First-principles data

1. Al2TeSe2 [No. 9]: r²SCAN+rVV10 calculated energy band gap 1.55 eV
2. CrNb4V2SiO20 [No. 81]: DFT-HSE06 calculated Eg^SOC 3.21 eV
3. Li3MgSiN3 [Pbca]: DFT-r2SCAN atomic volume 9.7 Å^3/atom
4. CdInAlGeN4 [Pc]: r²SCAN+rVV10 atomic volume 12.8 Å^3/atom
5. Hf3GeO8 [No. 121]: DFT-r2SCAN calculated energy band gap 5.17 eV
6. LiCa3YMg3S8 [R-3m]: DFT-PBEsol density 2.86 g/cm^3, E_compound − E_competing phases 20 meV/atom
7. CoPSe [No. 61]: r²SCAN+rVV10 net spin moment 0.00 μB/atom
8. BiBO3 [No. 19]: DFT-r2SCAN net spin moment 0.00 μB/atom
9. francium rubidium sulfide (FrRbS) [No. 166]: rev-vdW-DF2 atomic volume 42.6 Å^3/atom
10. Pt4In intermetallic [No. 65]: DFT-r2SCAN formation energy -0.35 eV per atom
11. LaYSn6 intermetallic [No. 225]: DFT-r2SCAN atomic volume 26.8 Å^3/atom
12. lanthanum tantalum sulfide (La3TaS7) [No. 173]: DFT-r2SCAN calculated energy band gap 1.88 eV
13. hafnium titanium oxide (HfTi2O6) [No. 12]: DFT-HSE06 calculated minimum direct energy gap 4.89 eV, calculated Eg^SOC 4.66 eV
14. W2MoO9 [P-1]: r²SCAN+U net spin moment 0.00 μB/atom
15. scandium titanium nitride (Sc19Ti13N32) [No. 155], neutral nitrogen monovacancy (VN), N-rich: DFT-r2SCAN energy of formation 3.87 eV
16. TiTaNbC3 [Imm2]: DFT (LDA) calculated energy band gap 0.00 eV
17. La15AuO24 [I4/m]: HSEsol formation energy -3.37 eV per atom
18. potassium copper hafnium sulfide (KCuHfS3) [No. 63]: DFT-HSE06 calculated energy band gap 1.64 eV [experiment: band gap 1.7 eV (powder, diffuse reflectance)]
19. iron oxide (FeO) [No. 15]: DFT-HSE06 calculated energy band gap 2.06 eV
20. Ca15Mg(SeO3)16 [No. 1]: r²SCANh formation energy -2.01 eV per atom
21. K2ReO4 [I4/mmm]: DFT-r2SCAN shear modulus μ 42 GPa, Young's modulus of elasticity 107 GPa
22. barium fluoride (BaF2) [No. 189], (10-10) slab: DFT-r2SCAN surface energy 0.58 J m-2 [experiment: BaF2 (fluorite, Fm-3m): surface energy 0.28 J/m² (controlled cleavage)]
23. zinc beryllium tin telluride (Zn7Be24SnTe32) [No. 215]: r²SCANh calculated energy band gap 1.43 eV
24. Pt2Bi3 intermetallic [No. 167]: DFT-r2SCAN bulk modulus 84 GPa